DFT results

Task: estimate the r²SCAN result for CaInAs [P3m1].
Answer: electron band mass 0.27 m_0

Q: What does MACE-MPA-0 (machine-learned potential) give for Co₂PI [R3̄m]?
A: The volume is 16.3 Å³ per atom.

Task: estimate the PET-OMat-S (machine-learned potential) result for CoAl₂ [P3̄m1].
Answer: elastic modulus C44 47.28 GPa, Poisson's ratio (Voigt–Reuss–Hill average) 0.307, aggregate compressional wave velocity V_P 6.343 km s⁻¹, v_t (polycrystal) 3.345 km s⁻¹ and Debye temperature from elastic constants 465.9 K

Task: estimate the rev-vdW-DF2 result for TaMoS2Se2 [P3m1] (+3% biaxial strain in the (0001) plane) (remark: doubtful: the average over energy may be far from the value at the Fermi level itself, and can even change the other way).
Answer: electronic DOS in a window of about ±0.4 eV centered on the Fermi energy 0.382 states/eV per atom

Q: What does PBE give for CoAuGe₂ [Pmn2₁] (-4.5% uniaxial strain along [100], other dimensions held)?
A: The average nearest-neighbor distance is 2.421 Å, the shortest Au–neighbor distance in the first coordination shell is 2.463 Å and the distance from Au to its farthest first-shell neighbor is 3.112 Å.

Q: What does rev-vdW-DF2 give for GeSc₂Te₄ [R3m]?
A: The volume is 28.9 Å³ per atom.

Task: estimate the rigid-ion Morse (force field) result for GeTi3O8 [R3m] (+3.6% biaxial strain in the (0001) plane, other dimensions held).
Answer: strain energy 37.85 meV per atom and average in-plane stress (tensile positive) 6.916 GPa

Q: What does LDA give for CsCl-type CsAu?
A: The volume is 33.4 Å³ per atom.
Experiment gives it a volume of 38.60 Å³/atom (293 K, diffraction).

Q: What does LDA give for SnSi₃C₄ [P4̄3m] (-2.4% uniaxial strain along [111])?
A: The volume is 11.1 Å³ per atom.

Task: estimate the LAK result for Ba₄SrSn₅O₁₅ [P4/mmm] (remark: doubtful: it includes the strain energy of another functional's geometry).
Answer: formation energy per atom -2.53 eV/atom

Task: estimate the LDA result for GeS [Fm3̄m] (on the lattice of GeSe) (remark: doubtful: the gap is so narrow that the bands may be crossed or inverted).
Answer: theoretical direct gap E_g,dir 0.082 eV
When unstrained GeS (Pnma) is measured, the smallest direct gap is 1.6 eV (single crystal, room-temperature absorption).

Task: estimate the SCAN result for LiPt₂Sn [P6₃/mmc] (-0.75% biaxial strain in the (0001) plane) (remark: doubtful).
Answer: electronic DOS in a window of about ±0.2 eV centered on the Fermi energy 0.366 states/eV per atom

Q: What does PBEsol give for ScTiN₂ [P4/mmm] (P4/mmm order with 67% unlike pairs)?
A: The electronic DOS in a window of about ±0.4 eV centered on the Fermi energy is 0.281 states/eV per atom and the E − E(P4/mmm order, 22% unlike pairs) is 4.248 meV per atom.

Q: What does WC give for Cd3Zn3SSe5 [P3m1]?
A: The directionally averaged hole effective mass (harmonic mean) is 0.328 m_0.

Task: estimate the PBE result for Mn₃Sn [P6₃/mmc] (spins alternating (0001) planes).
Answer: volumetric mass density 8.420 g cm⁻³ and average nearest-neighbor distance 2.561 Å

Q: What does WC give for ScAlN₂ [P4/mmm]?
A: The theoretical electronic band gap is 0.66 eV.

Q: What does SevenNet-0 (machine-learned potential) give for HfSnO₄ [P4̄m2] (remark: without LO-TO splitting)?
A: The highest optical phonon frequency at Γ is 667 cm^-1.

Task: estimate the PBEsol result for Mn₃AuZn₂ [Cmmm] (+0.8% uniaxial strain along [001]).
Answer: electronic DOS in a window of about ±0.2 eV centered on the Fermi energy 0.864 states/eV per atom, near-E_F spin polarization -54.88 %, maximum site-projected spin moment 3.156 Bohr magnetons, strain energy 0.197 meV per atom and uniaxial stress σ (positive in tension) 0.583 GPa

Q: What does LDA give for L12 MgAg₃ (+0.5% biaxial strain in the (001) plane)?
A: The electronic DOS in a window of about ±0.2 eV centered on the Fermi energy is 0.286 states/eV per atom and the mean Fermi velocity ⟨v_F⟩ is 12.51 10⁵ m/s.

Q: What does r²SCAN give for YAlO₃ [Imma] (on the lattice of LaAlO3)?
A: The average nearest-neighbor distance is 2.007 Å and the average of the 12 shortest interatomic distances from the Y site is 2.697 Å.

Task: estimate the PBEsol result for MgFeF₄ [Cmmm] (-1.5% uniaxial strain along [001]).
Answer: distance from Fe to its farthest first-shell neighbor 2.083 Å and average transverse strain 0.507 %

Task: estimate the GFN1-xTB (tight binding) result for Co₃PtSi₄ [R3].
Answer: volume 12.6 Å³ per atom

Q: What does LDA give for Ga₄SbP₄As [R3m]?
A: The formation energy per atom is -0.14 eV/atom.

Task: estimate the PBEsol result for W₂HfSnSe₈ [C2/m].
Answer: volumetric mass density 7.677 g cm⁻³, average nearest-neighbor distance 2.562 Å, unit-cell parameter a 12.26 Å, unit-cell edge length b 6.838 Å, lattice constant c 7.888 Å and conventional unit cell angle β 121.9 degrees